Formula  Space group  System  Theory  Remark  Result  experimental value
SnSSe  P3m1  -1.6% biaxial strain in the (0001) plane  PBE+D3(BJ)  doubtful: the gap is so narrow that the bands may be inverted  mean electron mass 0.30 m_e  -
NbNO  I41md  +3% biaxial strain in the (001) plane, other dimensions held  HSE06@PBE  -  calculated band gap 2.39 eV  NbNO (P21/c): band gap 2.1 eV (film)
AlCo4CuSe8  F-43m  -  GLLB-SC  -  mean electron mass 0.41 m_e  -
AlAgTa6  Pm-3  -0.75% isotropic strain within the (001) plane  PET-OMat-S (machine-learned potential)  -  energy relative to the unstrained cell 2.234 meV/atom; mean in-plane stress, positive in tension -2.684 GPa  -
SnSiO4  C2  -  LAK  -  mean electron mass 0.58 m_e  -
4H-germanium carbide  -  -1% isotropic strain within the (0001) plane  GFN1-xTB (tight binding)  -  mean electron mass 0.36 m_e  -
CeO (cerium monoxide)  R3m  -  PBEsol  not the ground state  largest spin moment on one atom 0.840 μB  -
AlGaSc2Se6  R3  -  MACE-MPA-0 (machine-learned potential)  -  lowest optical phonon at the zone centre (negative if imaginary) 67.06 cm⁻¹  -
Ge3Si11  R3m  -0.5% uniaxial strain along [0001]  GFN1-xTB (tight binding)  -  mean electron mass 0.34 m_e  -
TaSiC2  Pmm2  -  PBEsol  -  volume 11.4 Å³/atom  -
NbPBr  P3m1  -  PBE+D3(BJ)  -  energy of formation -0.52 eV/atom  -
In3YN4  R-3m  -  LDA  -  calculated smallest direct gap 0.851 eV  -